Simulation summary

Compound; Space group; Case; expt.; Functional; Remark; Result
In3AsSb2; P-3m1; neutral In interstitial, 24-atom cell; -; GGA-PBEsol; -; largest shift of a host atom 0.807 Å
magnesium zinc cadmium oxide MgZnCd3O5; Cm; -; -; GGA-PBEsol; -; formation energy -1.43 eV per atom
ScZnAlO4; R3m; Cu substituting for Zn, under -3% of biaxial strain in the (0001) plane (on the ordered crystal's own axes), 1 in 4; -; r²SCAN; -; "net spin moment of the cell 1 μB; largest spin moment on one atom 0.622 μB"
Al2O3; R-3; neutral O vacancy, 40-atom cell, O-rich; -; GGA-PBE; doubtful: it includes the strain energy of another functional's geometry; formation energy 6.62 eV
cobalt vanadium selenide CoV2Se4; C2/m; (010) surface, t_film = 5.0 Å; -; r²SCAN; doubtful; work function 5.05 eV
Cu3Sn; P63/mmc; -; -; WC; -; density of states within about 0.2 eV of the Fermi level 0.267 states/eV per atom
iridium molybdenum oxide IrMoO5; Amm2; -; -; PET-MAD-S 1.6 (machine-learned potential); -; bulk modulus 205 GPa
tantalum nitride TaN; P63/mmc; -; "a = 3.048, c = 4.918 Å (diffraction); TaN (ε, hexagonal, P-62m): density = 13800 kg/m³"; GGA-PBEsol; -; "lattice constant a 2.945 Å; lattice constant c 5.573 Å; density 15.47 g/cm³; mean distance to the nearest neighbour 2.198 Å; shortest distance between two atoms 2.198 Å"
manganese sulfide MnS2; P-1; -; MnS2 (pyrite, Pa-3): highest zone-centre phonon = 480 cm⁻¹ (powder, Raman scattering in diamond anvil cell); PBE+D3(BJ); without LO-TO splitting; highest zone-center phonon frequency 507 cm⁻¹
scandium gallium oxide ScGaO3; R3c; -; -; LDA; -; volume 10.4 Å³ per atom
gallium zinc indium oxide GaZnInO4; R3m; -; GaZnInO4 (R-3m): band gap = 3.27 eV (powder, optical gap); GGA-PBEsol; -; "theoretical widest gap near the Fermi level 1.173 eV; theoretical gap between filled and empty levels 1.173 eV"
NaYBi intermetallic; I4/mmm; -; -; MACE-MPA-0 (machine-learned potential); without LO-TO splitting; highest zone-center phonon frequency 176 cm⁻¹
tantalum niobium carbide Ta2NbC3; Immm; (010) surface, t_film = 6.7 Å; -; PET-OMAD-S (machine-learned potential); -; surface energy 1.61 J/m²
magnesium tantalum oxide MgTa2O6; Pmn21; (010) surface, t_film = 11.0 Å; MgTa2O6 (P42/mnm): optical gap = 4.28 eV (at an unstated temperature, from the absorption edge in transmission, on a single crystal); HSE06@PBE; -; theoretical smallest direct gap 5.452 eV
strontium calcium niobium oxide Sr3Ca3Nb2O8; Fmmm; -; -; SevenNet-l3i5 (machine-learned potential); -; "highest zone-centre vibration of the computed cell 488.1 cm⁻¹; energy of mixing from Ca3NbO4 and Sr3NbO4 in the Pm-3m structure 24.36 meV/atom"
ZrS2; -; neutral Zr vacancy in a sheet, under -0.75% of biaxial strain in its plane, 36-atom cell; -; GGA-PBEsol; -; "height between the outermost atoms 2.945 Å; mean outward shift of the defect site's first shell of neighbours -0.129 Å; largest shift of a host atom 0.143 Å"
MoNbS2Se2; P-6m2; chlorine substitutional on selenium (Cl(Se)), 12.5% Cl substitution; -; GGA-PBE; -; density of states within about 0.4 eV of the Fermi level 0.328 states/eV per atom
ordered W0.5Mo0.5N; P3m1; neutral molybdenum vacancy defect (Vac(Mo)) (site 2 of 2), relative to the pure elements, supercell of 32 atoms; -; GGA-PBE; -; formation energy 0.16 eV
rutile TiO2; P42/mnm; Cl substituting for O, 1 in 16; undoped TiO2 (rutile, P42/mnm): band gap = 3.03 eV (direct forbidden); GGA-PBE; -; "theoretical widest gap near the Fermi level 1.927 eV; theoretical gap between filled and empty levels 0.000 eV"
cubic perovskite BaSnO3; -; -; BaSnO3 (cubic perovskite, Pm-3m): electron mass = 0.19 m_e (film, 1.6e+19 carriers per cm³, at or below this carrier density); r2SCAN+D3(BJ); -; mean electron effective mass 0.20 electron masses
rutile GeO2; P42/mnm; (001) surface, 5.8 Å film; -; GGA-PBEsol; doubtful; surface energy 1.34 J/m²
gallium sulfide Ga2S3; R-3c; -; -; r²SCAN; -; "elastic constant C44 21.39 GPa; Poisson's ratio (Hill average) 0.348; longitudinal speed of sound in a polycrystal 5.727 km/s; transverse speed of sound in a polycrystal 2.764 km/s; elastic Debye temperature 351.8 K"
potassium manganese zinc telluride K4MnZnTe4; I222; -; -; BLYP; -; largest spin moment on one atom 4.162 μB
NiSiAs; F-43m; gallium substitutional on silicon (Ga(Si)), substitution level 1/8; -; PET-OMat-S (machine-learned potential); -; substitution energy -0.50 eV